First-principles data

formula; space group; case; functional; volume [Å³ per atom]; measured
ScTiCu4In2; P4/mmm; P4/mmm order with 33% unlike pairs; GGA-PBEsol; 15.7; -
Zr3Co2Cu3; P-62m; -1.5% uniaxial strain along [0001]; PET-MAD-S 1.6 (machine-learned potential); 15.5; -
Ba2PbGe2O7; I4/mmm; at 10 GPa; PET-OMAD-S (machine-learned potential); 12.4; -
Au3AlSbAs; P21/m; -; GGA-PBEsol; 19.5; -
CTe2; Cmce; at 2 GPa; r2SCAN+rVV10; 28.1; -
Ti2PSb; P63/mmc, no. 194; -; HSE12s; 17.5; -
Ta2In3; P4/m, no. 83; -; GGA-PBEsol; 19.5; -
C18H22Al2O4Se2; P-1; -; HSE06+D3; 11.1; volume = 11.39 Å³/atom (163 K, diffraction)
ilmenite CdSnO3; -; -; GGA-PBEsol; 13.0; -
Cd2SSe; Pmmn, no. 59; -; r2SCAN meta-GGA; 21.7; -
LiCu3; Pm-3m, no. 221; -; rev-vdW-DF2; 11.9; -
TaNb4Ru5; P2/m; -; r2SCAN meta-GGA; 15.8; -
Sr4CuAuAs2; P4/mmm, no. 123; P4/mmm order with 100% unlike pairs; r2SCAN meta-GGA; 27.2; -
Ga7PAs4Sb2; R3m; -; BEEF-vdW; 25.5; -
BiO2; P42/mnm, no. 136; started as Imma; r2SCAN meta-GGA; 15.4; BiO2 (P21/m): volume = 23.80 Å³/atom (298 K, diffraction)
Hf4ZrCo5; P4/mmm, no. 123; -; PET-OMat-S (machine-learned potential); 15.8; -
AuGaSTe; P3m1, no. 156; -; rev-vdW-DF2; 26.0; -
Sr2MgTe3; P-3m1, no. 164; P3m1 order with 33% unlike pairs; HSE06 hybrid DFT; 33.4; -
Li2TaBiSe6; R-3, no. 148; -; GGA-PBEsol; 22.9; -
Ca2CdPSb; Cmc21, no. 36; -; r2SCAN meta-GGA; 27.1; -
Fe3Co3Ni; I4mm; -1.2% biaxial strain in the (110) plane; r2SCAN meta-GGA; 11.2; -
W4PdGaS8; F-43m, no. 216; -; GFN1-xTB (tight binding); 19.1; -
Co4PtAl5; P4/mmm, no. 123; -0.8% biaxial strain in the (001) plane; r2SCAN meta-GGA; 11.8; -
TiTaCo3Cu; R3m, no. 160; -; EAM (force field); 13.1; -